Calculated properties

TiZr2TaSe8 in C2/m, -1.5% biaxial strain in the (100) plane by GFN1-xTB (tight binding) (remark: doubtful: it relaxed to a cell whose proportions differ from the given one's by over 8%) -> average volume per atom 20.9 Å^3/atom
MgPdMnO₄ in Imma by PBE+U -> average volume per atom 11.6 Å^3/atom
ordered GaSb₀.₇₅As₀.₂₅ in P3m1 by DFT-PBE -> average volume per atom 28.4 Å^3/atom
InVC₂ in P3m1, -2% axial strain in the [0001] direction by DFT-PBE -> average volume per atom 13.9 Å^3/atom
Pb₆SeTe₅ in C2/m, +2.4% biaxial strain parallel to (100) by DFT-PBEsol (remark: doubtful) -> hole conductivity effective mass (directional harmonic mean) 0.138 mₑ
TaNiAl2 in I4/mmm, at 6 GPa by PET-OMAD-S (machine-learned potential) (remark: doubtful: it relaxed to a cell whose proportions differ from the given one's by over 8%) -> average volume per atom 14.1 Å^3/atom
InBNP in P3m1 by MACE-MPA-0 (machine-learned potential) -> B_0 76 GPa
Ru₂CoNi in P6̄m2 by SevenNet-0 (machine-learned potential) -> B_0 234 GPa
ordered In₀.₅Al₀.₅P in P4̄m2, +1% biaxial strain parallel to (001) by DFT-PBEsol -> calculated band gap 1.31 eV [observed: In0.5Al0.5P (alloy, F-43m): smallest direct gap = 2.69 eV (film, 5 K)]
AlB₂N₃ in P6̄m2 by r²SCAN+rVV10 -> calculated band gap 0.00 eV
HfZr₃C₃N in R3m, +0.8% biaxial strain parallel to (0001) by MS2 -> near-Fermi-level density of states (DOS, window half-width ≈ 0.2 eV) 0.155 states/eV per atom
ordered GaP₀.₆₂₅As₀.₃₇₅ in Pm by DFT (LDA) -> conduction-band effective mass 0.07 mₑ
RbNaPb₂Br₆ in P4/mmm by revPBE+D3(BJ) -> hole conductivity effective mass (directional harmonic mean) 0.117 mₑ
tetragonal zinc phosphide, biaxially strained by +3% in the (100) plane, cell otherwise fixed by DFT-PBEsol (remark: doubtful: the gap is so narrow that the bands may be crossed or inverted) -> calculated band gap 0.13 eV [observed: unstrained Zn3P2 (P42/nmc): band gap = 1.5 eV (300 K, direct)]
ordered Hf₀.₅Zr₀.₅O₂ in I4₁/a, +1% biaxial strain parallel to (001) by DFT-r2SCAN -> lattice strain Δd/d_0 of the (001) planes -0.398 %
ReMoTe₄, free-standing 2D crystal by DFT-PBE (remark: without LO-TO splitting) -> ω_max(Γ) 256 cm⁻¹
wurtzite InP in P63mc, +2% uniaxial strain along [0001], other dimensions held by r²SCAN+D4 -> E(ε) − E(0) 4.293 meV per atom, uniaxial stress σ (positive in tension) 2.661 GPa
monoclinic barium bismuthate in C2/m, +2.4% biaxial strain parallel to (010) by DFT-r2SCAN -> a 10.91 angstrom, unit-cell parameter b 6.041 angstrom, unit-cell edge length c 6.363 angstrom, mass density 7.657 g/cm3, average nearest-neighbor distance ⟨d_NN⟩ 2.288 angstrom, shortest O–X distance (X in the first shell) 2.138 angstrom [observed: BaBiO3 (perovskite, C2/m): a = 4.354 Å (pseudo-cubic cell parameter of monoclinic crystal, powder x-ray diffraction, on the paper's own axes); unstrained BaBiO3 (orthorhombic): density = 7.88 g/cm³]
scandium pyrogermanate (Sc₂Ge₂O₇) in C2/c by DFT-PBE -> average distance from the Sc site to its 5 nearest neighbors 2.126 angstrom
TaWCr₂P₄ in Amm2 by DFT-r2SCAN -> a 3.164 angstrom, unit-cell parameter b 6.260 angstrom, unit-cell edge length c 11.07 angstrom, mass density 8.980 g/cm3, average nearest-neighbor distance ⟨d_NN⟩ 2.375 angstrom, shortest Cr–X distance (X in the first shell) 2.339 angstrom
BaPbTi₂O₆ in P4/mmm by DFT-PBEsol -> average volume per atom 12.3 Å^3/atom
HfTi2SiO8 in Pmmm by DFT-r2SCAN -> calculated band gap 1.73 eV
MgHf₂O₅ in Cmcm, external pressure of 7.5 GPa by DFT (LDA) (remark: doubtful) -> hole conductivity effective mass (directional harmonic mean) 0.999 mₑ
27R-SiC in R3m, +3.6% uniaxial strain along [1-100] by DFT-PBEsol -> average strain perpendicular to the loading direction -0.498 %
Ca2Hg3Si in R-3m by DFT-r2SCAN (remark: doubtful: the k-mesh, or the interpolation on it, may be too coarse) -> near-Fermi-level density of states (DOS, window half-width ≈ 0.2 eV) 0.453 states/eV per atom
aluminum antimonide (AlSb) in I4̄m2 by r²SCAN+D3(BJ) -> average volume per atom 22.8 Å^3/atom [observed: AlSb (F-43m): volume = 28.86 Å³/atom (diffraction)]
alpha-Zr in P63/mmc by DFT (LDA) -> near-Fermi-level density of states (DOS, window half-width ≈ 0.2 eV) 1.063 states/eV per atom, ⟨v_F⟩ 2.788 10⁵ m/s
Cu₆Ir₃Pt in P6̄m2, -1.2% biaxial strain parallel to (0001) by DFT-PBEsol -> a 2.616 angstrom, unit-cell edge length c 21.39 angstrom, mass density 15.10 g/cm3, average nearest-neighbor distance ⟨d_NN⟩ 2.554 angstrom, shortest Cu–X distance (X in the first shell) 2.512 angstrom, largest Cu–ligand distance in the first coordination shell 2.640 angstrom
rhombohedral graphite (carbon) in R3̄m, -1% biaxial strain parallel to (0001) by r²SCAN+rVV10 -> lattice strain Δd/d_0 of the (0001) planes -0.247 %
In2GaAlO6 in Cm, +3% biaxial strain in the (001) plane, other dimensions held by DFT-PBE -> average nearest-neighbor distance ⟨d_NN⟩ 1.960 angstrom, shortest O–X distance (X in the first shell) 1.863 angstrom, largest O–ligand distance in the first coordination shell 2.274 angstrom
lutetium sulfide (Lu₂S₃) in R3̄c by SevenNet-0 (machine-learned potential) -> average volume per atom 23.9 Å^3/atom
HgZnS2 in P3m1, -1.2% biaxial strain in the (0001) plane by DFT-PBEsol -> lattice strain Δd/d_0 of the (0001) planes 0.900 %